Computed values

NaCuO in I4/mmm / PBEsol / unit-cell parameter a: 8.749 angstrom / c: 4.690 angstrom / density: 3.794 g/cc / mean nearest-neighbor separation: 2.003 angstrom / shortest center-to-vertex distance in the Na coordination polyhedron: 2.360 angstrom / longest Na–neighbour distance in the first coordination sphere: 2.360 angstrom [experimental value: a = 8.87, c = 4.67 Å (diffraction)]
SnSi3O8 in P3 / rigid-ion Morse (force field) / mean atomic volume: 18.5 Å^3/atom
BaSi in Cmcm / rSCAN (remark: doubtful: it includes the strain energy of another functional's geometry) / formation energy: -0.49 eV per atom [experimental value: formation enthalpy -100.2 kJ/mol (powder, Knudsen effusion vapour pressures)]
rutile titanium dioxide in P4<sub>2</sub>/mnm, +2.25% (001) biaxial strain / Buckingham (force field) / mean atomic volume: 10.4 Å^3/atom [experimental value: unstrained TiO2 (P42/mnm): volume 10.41 Å³/atom (diffraction)]
Fe2CoNi in P4/mmm / PBEsol (remark: doubtful) / formation energy: 0.04 eV per atom
K<sub>3</sub>NaW<sub>2</sub>O<sub>6</sub> in P-3 / r²SCAN / calculated smallest direct gap: 2.522 eV
W2Se3S, sheet, +1% biaxial strain in its plane / Stillinger-Weber (force field) / strain energy: 2.866 meV atom⁻¹ / average in-plane stress σ<sub>2D</sub> (+ tensile, − compressive): 1.473 N/m
Ru<sub>2</sub>CoNiAl<sub>4</sub> in Cmmm, -2% (001) biaxial strain / MACE-MPA-0 (machine-learned potential) / mean atomic volume: 12.5 Å^3/atom
InGa<sub>2</sub>AlS<sub>6</sub> in Cm / PBEsol (remark: doubtful) / reciprocal of the direction-averaged inverse hole effective mass: 1.122 m_e
L12 ScPd<sub>3</sub> in Pm-3m / LDA / mean atomic volume: 14.9 Å^3/atom [experimental value: volume 15.50 Å³/atom (diffraction)]
NbVO<sub>5</sub> in Cm, -2.4% (001) biaxial strain / PET-MAD-S 1.6 (machine-learned potential) / mean atomic volume: 13.0 Å^3/atom
VMn<sub>2</sub> in P6<sub>3</sub>/mmc / PBEsol / mean atomic volume: 11.4 Å^3/atom